Simulation summary

Compound  Space group  System  Method  Theoretical VBM–CBM gap [eV]  experiment
rhombohedral ordered Ge₀.₇₅Si₀.₂₅O₂  R3̄  (0001) in-plane biaxial strain of -1.2%  optB88-vdW  1.82  -
FeI2  P-3m1  -4.5% biaxial strain in the (0001) plane  DFT-PBEsol  0.00  -
monoclinic As2 Ga6 P1 Sb3  Pm  -  PBEsol+D3(BJ)  0.00  -
orthorhombic magnesium germanium arsenide (MgGeAs₂)  Pna2₁  -  BLYP+D3  0.62  -
monoclinic Ge1 O6 Si1 Zr1  P2  -  HSE06@PBE  6.36  -
Sc3InAlN5  Cm  -  GW (G₀W₀@PBEsol)  2.31  -
hexagonal Pb1 V3  P6₃/mmc  keeping the V₃Sn lattice  DFT-PBEsol  0.00  unstrained Pb1 V3 (A15, Pm-3n): band gap 0 eV (a metal, no gap)
Ba2ZrTiO6  Fm-3m  -0.8% biaxial strain in the (110) plane  DFT-HSE06  3.90  unstrained Ba2ZrTiO6 (alloy, Pm-3m): band gap 3.3 eV (diffuse reflectance)